DFT results

crystal & space group & system & theory & remark & result & measured \\
\hline
AlN4Sc2Y & Cmme & - & r²SCAN & doubtful & effective mass of electrons 0.28 m_0 & - \\
B2 PtTi & Pm-3m & - & PW91 & - & D(E) averaged from about 0.2 eV below to about 0.2 eV above EF 1.437 states/eV per atom; average electron speed at the Fermi level 3.868 10⁵ m/s & - \\
Ga4LaPt4Y & P4mm & at 12 GPa & r²SCAN & - & average volume per atom 17.5 Å^3/atom & - \\
AgCu3Ti2 & P3m1 & - & SevenNet-0 (machine-learned potential) & - & formation energy 0.08 eV atom⁻¹ & - \\
hcp osmium & - & +3% (11-20) biaxial strain, out-of-plane dimension fixed & LDA & without LO-TO splitting & maximum zone-center phonon frequency (no LO-TO splitting) 175 cm^-1 & - \\
anti-CdCl2-type dicesium oxide & R-3m & - & SevenNet-l3i5+D3(BJ) (machine-learned potential) & - & average volume per atom 34.4 Å^3/atom & volume 33.10 Å³/atom (diffraction) \\
AlFeNiRu & F-43m & uniaxial strain ε = -1.6% along [111] & PBE & - & average volume per atom 12.6 Å^3/atom & - \\
Ni3Pt & Cmmm & - & LAK & - & magnetization M 0.70 μB per atom & Ni0.75Pt0.25 (alloy): saturation moment per atom 0.44 μB \\
tungstia & Pm-3m & - & r²SCAN & - & average volume per atom 13.8 Å^3/atom & WO3 (P21/c): volume 13.22 Å³/atom (diffraction) \\
Ca2HfMnBi4 & P-4m2 & -0.75% biaxial strain in the (001) plane & PBEsol & - & D(E) averaged from about 0.2 eV below to about 0.2 eV above EF 0.501 states/eV per atom; spin polarisation near the Fermi level -58.05 %; largest atomic spin magnetic moment 3.354 Bohr magnetons; strain energy 0.966 meV atom⁻¹; mean in-plane stress σ∥ (positive = tensile) -0.754 GPa & - \\
GeN4Si2 & Cc & - & PET-OMAD-S (machine-learned potential) & - & average volume per atom 10.2 Å^3/atom & - \\
Cl6InKNaRb & F-43m & - & PBEsol+D3 & doubtful: it includes the strain energy of another functional's geometry & formation energy -1.93 eV atom⁻¹ & - \\
ordered LiMg0.5Cd0.5 & P63/mmc & - & PET-MAD-S 1.6 (machine-learned potential) & - & single-crystal elastic constant C44 1.87 GPa; Poisson's ratio (Voigt–Reuss–Hill average) 0.404 & - \\
HTaO3 & R-3c & - & HSE06 & - & theoretical E_gap 3.93 eV & HTaO3 (phase not stated): optical gap 4.7 eV (powder, described as N-doped, UV-vis diffuse reflectance) \\
GeO8SiZr2 & C2/m & - & PBEsol & - & effective mass of electrons 0.43 m_0 & - \\
FeNbS2Se2 & P-6m2 & - & r²SCAN & - & D(E) averaged from about 0.2 eV below to about 0.2 eV above EF 0.619 states/eV per atom; spin polarisation near the Fermi level 3.48 %; largest atomic spin magnetic moment 2.468 Bohr magnetons & - \\